Calculated properties

Calculations on MgHgZn4Te6 (P3m1) with DFT-PBEsol yield a theoretical largest gap near E_F of 0.525 eV and a theoretical energy separation between the highest filled and lowest empty states of 0.525 eV.
With HSE06+D3, we obtain for a two-dimensional (2D) nanosheet of SiP (R-3m) (number of layers: 1) a theoretical E_g (direct) of 3.186 eV. Experimentally, bulk SiP (Cmc21) has a band gap of 1.71 eV.
Calculations on a neutral Se vacancy (site 2 of 2) in Y2Se3 (C2/m) (30-atom cell) with TM (remark: doubtful: the moment doesn't fit the electron count, so bands are partly filled on this k-mesh) yield a net spin magnetisation per cell of 0.817 μB and a maximum site-projected spin moment of 0.089 μB.
With MACE-MPA-0 (machine-learned potential), we obtain for the (11-20) surface of CrWN2 (R3m) (8.5 Å film) (remark: not the ground state) a surface energy per unit area of 1.67 J/m^2.
With DFT-r2SCAN, we obtain for MgZnGeSiO6 (Cc) an average distance between Mg and its 6 nearest neighbours of 2.096 Å and an average distance between Zn and its 6 nearest neighbours of 2.232 Å.
Calculations on substitutional Ge on the C site (Ge_C) (site 6 of 7) in V2Nb3Ta2C7 (R3m) (Ge doping level: 4.76%) with DFT-PBEsol yield a density of states within about 0.4 eV of the Fermi energy of 0.431 states/eV per atom.
Calculations on the LiCaSn (11-20) surface (P-6m2) (9.7 Å thick film) with DFT-r2SCAN (remark: doubtful: the gap is so narrow that the bands may be crossed or inverted) yield a theoretical bandgap energy of 0.05 eV.
Calculations on substitutional As on the Se site (AsSe) (site 5 of 5) in Mg2Cd4Se5Te (P1) (1-in-20 replacement) with DFT-HSE06 yield a theoretical largest gap near E_F of 1.436 eV and a theoretical energy separation between the highest filled and lowest empty states of 0.000 eV.
Calculations on the neutral C vacancy (VC) (next to 6 Cr) in Ti2Cr2C3N (R-3m) (32-atom supercell, elemental reference states) with r²SCAN+rVV10 (remark: doubtful: the cells may be in different spin or electronic states, so their differences needn't come from the stated change) yield a formation energy E_f of -2.47 eV.
Calculations on a two-dimensional (2D) nanosheet of LaHBr2 (P63/mmc) (3 monolayers) with HSE06+D3 yield an energy of cleavage of 0.17 J/m^2.
With OFR2, we obtain for Hf2ZrTaS8 (P2/m) a density of states within about 0.4 eV of the Fermi energy of 0.287 states/eV per atom.
Calculations on HfZr3Sb2P2 (Cm) with DFT-r2SCAN yield a volume of 21.1 A^3/atom.